Simulation summary

crystal; symmetry; case; method; remark; atomic volume [Å³ per atom]; experiment
La2Y2Ge2O; I4/mmm; -; SevenNet-0 (machine-learned potential); -; 24.7; -
Be4Zn2Se5Te; P3m1; -0.5% biaxial strain in the (0001) plane; DFT-r2SCAN; -; 19.8; -
ZrCoCu4; F-43m; -; DFT-HSE06; doubtful; 13.7; -
Sc3InO; Pm-3m; +1% uniaxial strain along [111]; SevenNet-0 (machine-learned potential); -; 17.6; -
Ge4SSe2Te; R3m; -; DFT-r2SCAN; -; 24.2; -
Ga4P3Sb; I-42m; -; DFT-HSE06; -; 22.2; -
Yb2AgAuIn4; Amm2; -1.5% uniaxial strain along [010]; DFT-r2SCAN; -; 23.3; -
CsSrCO3F; P-6m2; -1% biaxial strain in the (11-20) plane; DFT-r2SCAN; -; 17.4; -
LaLuCu2O6; R32; at 8 GPa; DFT-PBEsol; -; 10.5; -
Cs2SrCdSb2; P-4m2; -; MS2; -; 41.4; -
FeCo15Ni4; P4/mmm; at 5 GPa; PET-OMat-S (machine-learned potential); -; 10.6; -
mercuric molybdate; I4_1/a; -; rVV10; -; 13.5; HgMoO4 (C2/c): volume = 13.58 Å³/atom (diffraction)
WGaCl6; F-43m; -; DFT (LDA); -; 24.3; -
C3H12AlN; R3m; -; HSE06+D3; -; 9.4; -
K2AlF6; P-3m1; at 15 GPa; DFT-r2SCAN; -; 10.9; -
Zr3C4; Immm; -; PET-OMat-S (machine-learned potential); -; 12.2; -